crystal; space group; case; functional; volume [Å^3/atom]; experiment
rock-salt HfC; -; -; r2SCAN; 12.5; -
B2 RbBr; -; [110] axis strained uniaxially by +1.5%; PBE; 37.2; unstrained RbBr (Fm-3m): volume = 40.65 Å³/atom (diffraction)
PtIrSi2; Pm; -; r2SCAN; 14.7; -
Rb2Cs2PCl; R-3m; -; LDA; 41.5; -
Ba2HfNbO6; P4/mmm; -; MACE-MPA-0 (machine-learned potential); 14.6; -
CsNbWO6; Imma; -; r2SCAN; 15.6; -
Al5NP4; Imm2; [010] axis strained uniaxially by +1.6%; GFN1-xTB (tight binding); 19.7; -
NaLi2F3; P21/m; -; PBEsol; 9.7; -
chalcopyrite CuGaSe2; -; -; rSCAN; 21.9; volume = 21.76 Å³/atom (293 K, diffraction)
Al2InN3; Cmc21; +1.5% (001) biaxial strain; PBE; 12.4; -
c-ZrO2; -; under 9 GPa pressure; PET-OMat-S (machine-learned potential); 10.8; ZrO2 (Fm-3m) at ambient pressure: volume = 11.34 Å³/atom (diffraction)
NbMoO5; Amm2; [001] axis strained uniaxially by -1%; PBEsol; 13.3; -